Simulation summary

Formula, Symmetry, Case, measured, Theory, Remark, Volume [Å³/atom]
Y6CoBiSb, P-6, -, -, DFT-r2SCAN, -, 27.4
BaBi2N2, I4/mmm, -, -, DFT-PBEsol, -, 21.7
C10Br22, P-1, -, -, rVV10, "doubtful: the cells may differ in a second way, such as a distortion that only some of them made, so their differences needn't come from the stated change", 24.5
K2Au2HfTe4, C222, -, -, DFT-HSE06, -, 32.7
Cu7Ag, Fm-3m, -, -, LDA+SOC, -, 11.6
Ag3CuS2, I4_1/a, -0.8% biaxial strain in the (001) plane, unstrained Ag3CuS2 (I41/amd): volume = 18.41 Å³/atom (diffraction), DFT-r2SCAN, -, 19.1
Cr2FeCo9N3, P-3m1, -, -, DFT-PBEsol, -, 10.1
MgHg2STe2, Cm, at 0.5 GPa, -, DFT-PBEsol, -, 30.2